Calculated properties

## alpha-WSi2
r2SCAN results
mean atomic volume: 13.4 Å^3/atom
experiment: volume = 13.48 Å³/atom (diffraction)

## orthorhombic LaAu [Cmcm], -1% biaxial strain in the (001) plane
PET-OMat-S (machine-learned potential) results
mean atomic volume: 27.7 Å^3/atom

## tetragonal KPbAs [P4_2/mmc]
SevenNet-0 (machine-learned potential) results
mean atomic volume: 35.3 Å^3/atom

## Y2Hf2O7 pyrochlore, at 16 GPa
SevenNet-0 (machine-learned potential) results
mean atomic volume: 12.2 Å^3/atom

## tetragonal HfRuMoN3 [I4mm], at 16 GPa
PBEsol results
mean atomic volume: 9.9 Å^3/atom

## tetragonal ordered In0.5Al0.5Sb [P-4m2], -1% uniaxial strain along [100]
PBE results
mean atomic volume: 32.7 Å^3/atom

## triclinic CrPt2CoO4 [P-1], +1.6% biaxial strain in the (010) plane
PBEsol results
mean atomic volume: 10.6 Å^3/atom

## tetragonal PtS [P4_2/mmc]
MACE-MPA-0 (machine-learned potential) results
mean atomic volume: 19.1 Å^3/atom
experiment: volume = 18.36 Å³/atom (diffraction)